DFT results

| compound | space group | system | measured | functional | remark | calculated E$_{g}$ [eV] |
|---|---|---|---|---|---|---|
| Sr2CuO2Cl2 | I4/mmm | - | optical gap = 2.0 eV (roughly, at the peak of the charge-transfer exciton, at an unstated temperature, from the optical absorption spectrum) | PBE0 | - | 3.5 |
| cubic spinel germanium nitride | - | geometry optimized with r2SCAN | - | PBE0 | - | 4.2 |
| Co3O4 | Fd-3m | - | - | rev-vdW-DF2 | - | 0.3 |
| vanadium(III) oxychloride (VOCl) | No. 59 | - | band gap = 2.0 eV (bulk) | MS2 | - | 1.4 |
| MnWO4 | P2/c | - | - | PBE0 | - | 4.3 |
| BaLa$_{2}$In$_{2}$S$_{7}$ | No. 55 | geometry optimized with r2SCAN | - | evGW0 | - | 2.8 |
| gamma-indium monoselenide | No. 160 | - | band gap = 1.29 eV (γ) | B3LYP | it relaxed far from the starting structure | 2.1 |
| Rb$_{3}$Ti$_{3}$O(PO$_{4}$)$_{3}$(P$_{2}$O$_{7}$) | No. 29 | geometry optimized with r2SCAN | band gap = 3.54 eV (orthorhombic, UV-Vis diffuse reflectance) | HSE06 with spin-orbit coupling | - | 4.3 |
| orthorhombic iodine | No. 64 | lattice parameters and atomic positions from r2SCAN+rVV10 | band gap = 1.3 eV | G0W0 from HSE06 | - | 2.2 |
| CsCl-type cesium bromide | - | - | band gap = 7.18 eV | RPBE | - | 4.1 |
| half-Heusler YNiSb | - | - | - | vdW-DF2 | - | 0.3 |
| K2AgVS4 | Fddd | - | - | DFT-PBEsol | - | 1.3 |
| chalcopyrite cadmium silicon arsenide | - | geometry optimized with r2SCAN | band gap = 1.55 eV (chalcopyrite, at Γ) | HISS | - | 1.8 |
| CaZn$_{2}$P$_{2}$ | No. 164 | geometry optimized with r2SCAN | - | G0W0 from r2SCAN | - | 1.8 |
| orthorhombic NaSc(SeO3)2 | Pnma | - | optical gap = 5.5 eV (298 K, UV-vis diffuse reflectance) | B3LYP | - | 5.8 |
| γ'-Bi$_{2}$MoO$_{6}$ | - | - | Bi2MoO6 (orthorhombic Aurivillius (gamma), Pca21): band gap = 2.48 eV (powder, UV-vis diffuse reflectance) | HSE06+D3 | D3 may have made this false | 3.6 |